Calculated properties

HSE06 run on La2FePdO6 in #12 finished: theoretical min. direct gap = 1.86 eV
HSE06 run on C16H10O6 in #14 finished: theoretical min. direct gap = 4.62 eV, theoretical fundamental gap including spin–orbit effects = 4.57 eV
HSE06 run on C6H6N2O2 in #14 finished: theoretical min. direct gap = 2.16 eV, theoretical fundamental gap including spin–orbit effects = 2.07 eV
HSE06 run on Na4Ni7(PO4)6 in #8 finished: theoretical min. direct gap = 4.78 eV
HSE06 run on LaGdO2Te in I4mm finished: theoretical min. direct gap = 2.59 eV, theoretical fundamental gap including spin–orbit effects = 2.26 eV
HSE06 run on Rb2SeCl4 in #139 finished: theoretical min. direct gap = 3.43 eV, theoretical fundamental gap including spin–orbit effects = 3.37 eV
r2SCAN run on SmSnF7 in #14 (remark: 4f levels left out) finished: theoretical min. direct gap = 6.24 eV, theoretical fundamental gap including spin–orbit effects = 6.24 eV, theoretical minimum direct band gap with spin-orbit coupling = 6.24 eV
HSE06 run on Tl2Ni2TeO6 in #12 finished: theoretical min. direct gap = 2.24 eV, theoretical fundamental gap including spin–orbit effects = 1.73 eV
HSE06 run on Ho2O2Se in #164 (remark: 4f levels left out) finished: theoretical min. direct gap = 3.28 eV
HSE06 run on RbCeS2 in R-3m finished: theoretical min. direct gap = 2.98 eV
HSE06 run on BaFeF4 in #36 finished: theoretical min. direct gap = 4.00 eV
r2SCAN+rVV10 run on C14H14F3NO3 in #2 finished: theoretical min. direct gap = 2.29 eV
HSE06 run on RbLi2PbF5 in #123 finished: theoretical min. direct gap = 5.98 eV, theoretical fundamental gap including spin–orbit effects = 5.66 eV, theoretical minimum direct band gap with spin-orbit coupling = 5.66 eV
HSE06 run on CaBiCuS3 in #11 finished: theoretical min. direct gap = 1.97 eV, theoretical fundamental gap including spin–orbit effects = 1.22 eV, theoretical minimum direct band gap with spin-orbit coupling = 1.22 eV
r2SCAN+rVV10 run on silver bismuth diselenide (AgBiSe2) in #141 finished: theoretical min. direct gap = 0.07 eV, theoretical fundamental gap including spin–orbit effects = 0.00 eV; vs experiment: AgBiSe2 (P-3m1): band gap = 0.6 eV (at an unstated temperature)
HSE06 run on RbUO3F in #11 finished: theoretical min. direct gap = 3.90 eV, theoretical fundamental gap including spin–orbit effects = 3.42 eV, theoretical minimum direct band gap with spin-orbit coupling = 3.42 eV
HSE06 run on C11H10ClNO2S in P-1 finished: theoretical min. direct gap = 4.66 eV, theoretical fundamental gap including spin–orbit effects = 4.65 eV
HSE06 run on LaAgTeS in #166 finished: theoretical min. direct gap = 2.57 eV, theoretical fundamental gap including spin–orbit effects = 2.18 eV, theoretical minimum direct band gap with spin-orbit coupling = 2.33 eV
HSE06 run on YMg2MnH8 in #164 finished: theoretical min. direct gap = 2.71 eV, theoretical fundamental gap including spin–orbit effects = 2.18 eV
HSE06 run on LiCuMnCl4 in Imma finished: theoretical min. direct gap = 3.94 eV
HSE06 run on Ag2Cr2TiS6 in #162 finished: theoretical min. direct gap = 1.48 eV
HSE06 run on TlCr2PaO8 in C2/m finished: theoretical min. direct gap = 2.35 eV, theoretical fundamental gap including spin–orbit effects = 2.05 eV
HSE06 run on AgBiPdSe3 in #19 finished: theoretical min. direct gap = 1.15 eV, theoretical fundamental gap including spin–orbit effects = 0.89 eV, theoretical minimum direct band gap with spin-orbit coupling = 0.99 eV
HSE06 run on CNTS (Cu2NiSnS4) in #1 finished: theoretical min. direct gap = 1.24 eV